DFT results

TlSnF7 (P21) by hybrid DFT (HSE06) -> calculated electronic band gap 4.18 eV
PbFCl-type NdSeF by hybrid DFT (HSE06) (remark: 4f levels left out) -> calculated electronic band gap 1.74 eV
Cs2NaSbCl6 double perovskite (Fm-3m) by hybrid DFT (HSE06) -> calculated electronic band gap 3.88 eV
WS3Cl (P-1) by hybrid DFT (HSE06) -> calculated electronic band gap 1.48 eV
Ba4Al5 (P63/mmc) by DFT (r2SCAN) -> calculated electronic band gap 0.00 eV
alpha-Sr2V2O7 by hybrid DFT (HSE06) -> calculated electronic band gap 5.05 eV [measured: band gap 2.97 eV (powder, UV-visible absorption edge)]
YAgO2 (R-3m) by hybrid DFT (HSE06) -> calculated electronic band gap 3.83 eV
La7Ni9 (Pm-3m) by DFT (r2SCAN) -> calculated electronic band gap 0.00 eV
LaAgSi (P-62m) by DFT (r2SCAN) -> calculated electronic band gap 0.00 eV
ZnSb2O4 (P42/mbc) by hybrid DFT (HSE06) -> calculated electronic band gap 3.55 eV
PbTeO3 (I4mm) by hybrid DFT (HSE06) -> calculated electronic band gap 2.83 eV
CsNaMg(CO3)2 (R-3) by HSE06+D3 -> calculated electronic band gap 5.55 eV